| Formula | Symmetry | System | Method | Remark | Result | observed |
|---|---|---|---|---|---|---|
| L12 lanthanum tristannide | - | neutral V(Sn) defect, 32-atom cell | GGA-PBEsol | - | electronic DOS in a window of about ±0.4 eV centered on the Fermi energy 0.556 states/eV per atom | - |
| CoPt3Cu2 | Pmm2 | - | GGA-PBEsol | - | formation energy from the elements 0.00 eV/atom | - |
| VCr₂ | #63 | - | GGA-PBEsol | - | electronic DOS in a window of about ±0.2 eV centered on the Fermi energy 0.534 states/eV per atom | - |
| ordered Cd₀.₂₅Zn₀.₇₅O | #31 | - | HSEsol | - | calculated largest E_g near the Fermi energy 1.935 eV; calculated highest occupied to lowest unoccupied eigenvalue gap 1.935 eV | Cd0.25Zn0.75O (alloy, P63mc): band gap = 2.46 eV (film, near-band-edge luminescence) |
| MgY4AuZn2 | R-3m | Mn substituting for Mg, 1 in 4 | HSE06 | - | electronic DOS in a window of about ±0.4 eV centered on the Fermi energy 0.562 states/eV per atom; spin polarization ratio near the Fermi energy -0.10 %; total magnetic moment per cell 4.237 μ_B; maximum atom-resolved spin moment 4.718 μ_B | - |
| Zr6RuTe2 | P-62m | - | PET-OMat-S (machine-learned potential) | - | volume per atom 21.8 Å³/atom | - |
| Cs₂Ni₃S₄ | #69 | neutral Sᵢ defect, 36-atom cell, from the pure elements | r²SCAN | - | energy of formation 0.51 eV | - |
| YPt₂Cu | #139 | Lu(Y) defect, 1 in 8 | GGA-PBEsol | - | electronic DOS in a window of about ±0.4 eV centered on the Fermi energy 0.347 states/eV per atom | - |
| Hf4TiC5 | I4/m | - | MACE-MPA-0 (machine-learned potential) | without LO-TO splitting | highest optical phonon frequency at Γ 645 cm^-1 | - |
| Pd₂AuAgSn₄ | #10 | neutral Au(Sn) defect (next to 1 Ag, 2 Au and 3 Pd), 32-atom cell | r²SCAN | - | average displacement of first-nearest-neighbor atoms away from the defect site 0.013 Å; maximum host-atom displacement 0.072 Å | - |
| L12 TaCo₃ | - | Pb(Ta) defect, 1 in 8 | GGA-PBEsol | - | substitutional energy 3.20 eV | - |
| SrAg₂Zn₂ | #129 | - | GGA-PBEsol | without LO-TO splitting | highest optical phonon frequency at Γ 178 cm^-1 | - |
| In5AsSb4 | C2/m | neutral In-on-Sb antisite (site 1 of 2), 30-atom cell | HSE06 | - | electronic DOS in a window of about ±0.4 eV centered on the Fermi energy 0.436 states/eV per atom | - |
| CdVO₃ | #62 | (100) slab, 21.4 Å film | HSE06 | - | ionization energy 5.14 eV | - |
| Y₂PtTe | #166 | (10-10) slab, 10.6 Å film | r²SCAN | - | mean nearest-neighbour distance 2.833 Å; distance between the top and bottom atomic planes of the slab 9.575 Å; shortest interatomic distance d_min 2.653 Å | - |
| Nb₄Pt₅Ge₅ | #5 | neutral V(Pt) defect (8-fold site), 28-atom cell, from the pure elements | optB88-vdW | - | energy of formation 3.04 eV | - |